Formula & Space group & experiment & Method & Atomic volume [Å³/atom] \\
\hline
monoclinic BaPO$_3$ & P2$_1$/c, no. 14 & - & DFT (PBE) & 18.3 \\
orthorhombic NaCaReC$_2$ & Pnma, no. 62 & - & r2SCAN meta-GGA & 18.4 \\
YZn12 & I4/mmm & volume 15.73 Å³/atom (diffraction) & DFT (PBE) & 15.7 \\
FrLiMgI4 & P4/nbm & - & r2SCAN meta-GGA & 46.7 \\
ThCr2Si2-type LaCo2Si2 & I4/mmm & volume 16.27 Å³/atom (diffraction) & r2SCAN meta-GGA & 16.2 \\
rhombohedral ZnZr(BO$_3$)$_2$ & R-3, no. 148 & - & DFT (PBE) & 10.2 \\
tetragonal Rb$_2$Li$_4$Te$_3$ & I4/mmm, no. 139 & - & r2SCAN meta-GGA & 29.3 \\
Ba3Mn4Pb2Bi2 & I4/mmm & - & r2SCAN meta-GGA & 31.4 \\